Calculated properties

* Nb2CSe2 in R-3m: r2SCAN+rVV10 calculated density 6.75 g/cm^3, energy of cohesion 6.25 eV per atom, Fermi-level density of states 0.20 per eV per atom
* potassium nickel hydride K<sub>2</sub>NiH<sub>4</sub> in I4/mmm, No. 139: r²SCAN calculated electronic band gap 1.66 eV
* Mg-doped GaN (10^15 cm⁻³) grown at 920 °C with an anion share of 1: VASP (PBEsol with hybrid band edges) acceptor level E<sub>A</sub> 0.529 eV
* LaSc[Ir(CN)<sub>6</sub>]2 framework: our DFT code (PBE-D3) volumetric elastic modulus 18.8 GPa, binding energy E<sub>b</sub> of adsorbed H<sub>2</sub>O 68.1 kJ/mol, calculated density 2.37 g/cm^3
* HfO2: monoclinic HfO2 with 1 Al added, and 1 Hf and 2 O removed, in charge state +1, structure abcc74: our DFT code (PBEsol) E − E<sub>initial</sub> -0.28 eV
* BCl2(OMe), 100 °C: B3LYP-D3(BJ) energies with OrbMol vibrations in transition-state theory log10 of the oxide selectivity -7.30
* cadmium chloride CdCl<sub>2</sub> in C2/m, No. 12: r2SCAN+D4, averaged at 300 K mean hole effective mass m<sub>h</sub>* 3.36 m₀
* RbGaO in I-4m2: r²SCAN volume per atom 24.6 Å^3/atom
* BaGa2H2 in P-3m1: r2SCAN+rVV10 net magnetization 0.00 Bohr magnetons per atom
* L21 Fe<sub>2</sub>SiTi: r2SCAN+rVV10 volume per atom 11.2 Å^3/atom
* Ra<sub>2</sub>PdAg intermetallic in Amm2, No. 38: r²SCAN volume per atom 35.9 Å^3/atom
* copper tantalum oxide CuTaO<sub>3</sub> in R-3c, No. 167: HSE calculated smallest direct band-gap energy E<sub>g</sub>,dir 2.16 eV; vs measured: band gap = 2.23 eV (powder, diffuse reflectance)
* lead telluride Pb<sub>3</sub>Te<sub>4</sub> in R-3m, No. 166: r2SCAN+rVV10 volume per atom 33.9 Å^3/atom
* ZnTe doped with copper (10^17.26 cm⁻³) and sulfur (10^17.5 cm⁻³) at a growth temperature of 830 °C and an anion share of 0.8: VASP (PBEsol) log₁₀(p/cm⁻³) 18.85, log10 of the compensating charge density in cm⁻³ 12.17, log10 concentration at the solubility limit (at./cm³) 20.39, dopant supersaturation -0.664 eV
* SrSiF6 in R-3m: r2SCAN+U ΔSCF, scaled to measurement est. lowest Eu(II) 4f-to-5d transition energy in absorption 4.04 eV
* CO bound to the Zn atom in the +2% strained MgO(001) surface: PBE-D3 distance to the site 2.38 Å, VL shift -0.046 eV
* Cd-doped GaSb (10^20.05 cm⁻³) grown at 700 °C with an anion share of 0.9: VASP (PBEsol with hybrid band edges) log₁₀(p/cm⁻³) 20.05, acceptor level E<sub>A</sub> 0.0118 eV, log10 concentration at the solubility limit (at./cm³) 20.02, dopant supersaturation 0.0168 eV
* +2% strained H<sub>3</sub>C-Si-CH<sub>2</sub>-Si-H dimer structure: VASP (PBE, initial state) 2p core-level shift (CLS) of the right-hand silicon atom -0.19 eV
* gold thorium nitride AuThN in R-3m, No. 166, (01-15) facet: r2SCAN+rVV10 surface energy per unit area 0.99 J/m^2
* sodium nitride NaN<sub>3</sub> in Cmce, No. 64, (100) facet: r2SCAN+rVV10 IP 5.59 eV
* Be-doped CuGaSe<sub>2</sub> (10^18 cm⁻³) grown at 600 °C with an anion share of 1 and a Cu share of 0.8: VASP (PBEsol with hybrid band edges) log₁₀(p/cm⁻³) 17.57, log10 of the compensating charge density in cm⁻³ 20.04, log10 concentration at the solubility limit (at./cm³) 20.51, dopant supersaturation -0.449 eV
* C49 Si<sub>2</sub>Ti in Cmcm, No. 63: r²SCAN calculated electronic band gap 0.00 eV; vs measured: band gap = 0 eV (C49, metallic, no gap)
* TiNb3WSb4 in Cm: GGA-PBE calculated density 8.73 g/cm^3, E<sub>compound</sub> − E<sub>competing</sub> phases 76 meV atom⁻¹, energy of cohesion 5.28 eV per atom, Fermi-level density of states 0.46 per eV per atom
* zinc tantalum nitride Zn<sub>2</sub>TaN<sub>3</sub> in P-3m1, No. 164: HSE06+D3 calculated electronic band gap 0.72 eV; vs measured: Zn2TaN3 (alloy, P63mc): band gap = 2.4 eV (film, UV-Vis absorption)